First-principles data

K6Fe2O5 [Cm], +1.6% uniaxial strain along [001]
functional: HSE06
remark: doubtful: the cell may not be fully relaxed
a-axis lattice constant: 6.847 angstrom
length of lattice vector b: 11.45 angstrom
⟨d_NN⟩: 2.234 angstrom
shortest O–neighbor distance in the first coordination shell: 1.849 angstrom
longest O–neighbour distance in the first coordination sphere: 1.890 angstrom
strain averaged over the two transverse directions: -0.540 %

MgHg3STe3 [R3m]
functional: PET-OMat-S (machine-learned potential)
arithmetic mean of the Voigt and Reuss shear moduli: 12.65 GPa
Young's modulus (Voigt–Reuss–Hill average): 33.97 GPa
stiffness matrix element C11: 56.83 GPa
stiffness matrix element C12: 27.10 GPa
stiffness matrix element C13: 23.41 GPa
stiffness matrix element C33: 61.93 GPa

monoclinic HfZrV2C2N2 [C2/m]
functional: r2SCAN
density ρ: 8.127 g/cm³
⟨d_NN⟩: 2.130 angstrom
a-axis lattice constant: 20.35 angstrom
length of lattice vector b: 3.151 angstrom
unit-cell parameter c: 5.421 angstrom
β (conventional cell): 94.91 °

Zr2TeSe [Amm2]
functional: r2SCAN
near-Fermi-level density of states (DOS, window half-width ≈ 0.4 eV): 0.410 states/eV per atom
ΔE vs. Pmc21 order: 7.422 meV atom⁻¹

tetragonal Zr5Te4 [I4/m]
functional: PBEsol
near-Fermi-level density of states (DOS, window half-width ≈ 0.2 eV): 0.604 states/eV per atom

orthorhombic HfNb2P [Cmcm], at 20 GPa
functional: BEEF-vdW
atomic volume: 16 Å3/atom

rhombohedral Ag2Zn3Ga3 [R32]
functional: PBEsol
a-axis lattice constant: 7.111 angstrom
unit-cell parameter c: 8.658 angstrom
density ρ: 8.160 g/cm³
⟨d_NN⟩: 2.579 angstrom

tetragonal niobium tetratelluride [P4/mcc]
functional: PET-OMAD-S+D3(BJ) (machine-learned potential)
atomic volume: 27 Å3/atom
measured: volume 27.67 Å³/atom (diffraction)

2H-YCuO2 [P63/mmc], -2.4% biaxial strain in the (10-10) plane
functional: LDA
remark: doubtful
hole eff. mass (directional harmonic avg.): 1.483 m₀

monoclinic C24H14N2O2Se2 [P2_1/c]
functional: rVV10
atomic volume: 10 Å3/atom

triclinic Cu2ZnTiS2Se2 [P1]
functional: PET-OMat-S (machine-learned potential)
arithmetic mean of the Voigt and Reuss shear moduli: 19.23 GPa
Young's modulus (Voigt–Reuss–Hill average): 52.82 GPa
isotropic Poisson ratio (VRH): 0.373
polycrystalline P-wave velocity: 4.542 km s⁻¹
polycrystalline transverse sound velocity: 2.042 km s⁻¹
Debye temperature derived from elastic moduli: 249.3 K

orthorhombic Ca2CdTe3 [Immm]
functional: r2SCAN
hole eff. mass (directional harmonic avg.): 0.388 m₀
arithmetic mean of the Voigt and Reuss shear moduli: 22.84 GPa
Young's modulus (Voigt–Reuss–Hill average): 58.30 GPa
isotropic Poisson ratio (VRH): 0.276
polycrystalline P-wave velocity: 3.811 km s⁻¹